Computed values

According to r²SCAN, tetragonal CrCo2Ga (I4/mmm, #139) has a mean atomic volume of 11.4 Å3/atom. Experimentally, CrCo2Ga (Fm-3m) has a volume of 12.23 Å³/atom (diffraction).

At the r²SCAN level, cubic ZrCoPtZn (F-43m, #216) shows a mean atomic volume of 15.4 Å3/atom.

According to r²SCAN, AgMg2AlTe4 (I-42m) (at 1.5 GPa) has a mean atomic volume of 31.2 Å3/atom.

According to r²SCAN, hexagonal CsLiS (P-6m2, #187) has a mean atomic volume of 27.6 Å3/atom.

According to GGA-PBEsol, cubic Ti3GaC (Pm-3m, #221) has a mean atomic volume of 14.0 Å3/atom.

At the r²SCAN+D3(BJ) level, orthorhombic Mg2Zn2S3Te (Amm2, #38) (-1.2% uniaxial strain along [010]) shows a mean atomic volume of 22.9 Å3/atom.

According to PET-OMat-S (machine-learned potential), orthorhombic VWNbC3 (Imm2, #44) has a mean atomic volume of 10.4 Å3/atom.

According to AM05, Nb2CoIr3 (R-3m) has a mean atomic volume of 14.8 Å3/atom.

At the PET-MAD-S 1.6 (machine-learned potential) level, monoclinic Ta5W (C2/m, #12) shows a mean atomic volume of 17.7 Å3/atom.

At the r²SCAN+SOC level, tetragonal LaPt2GaGe (I4mm, #107) shows a mean atomic volume of 19.6 Å3/atom.

At the PET-OMAD-S+D3(BJ) (machine-learned potential) level, monoclinic ZrPt3S3Se5 (Pm, #6) (remark: doubtful: it relaxed to a cell whose proportions differ from the given one's by over 8%) shows a mean atomic volume of 19.0 Å3/atom.

According to Stillinger-Weber (force field), tetragonal ordered ZnS0.75Se0.25 (P-4m2, #115) (at 8 GPa) has a mean atomic volume of 19.2 Å3/atom.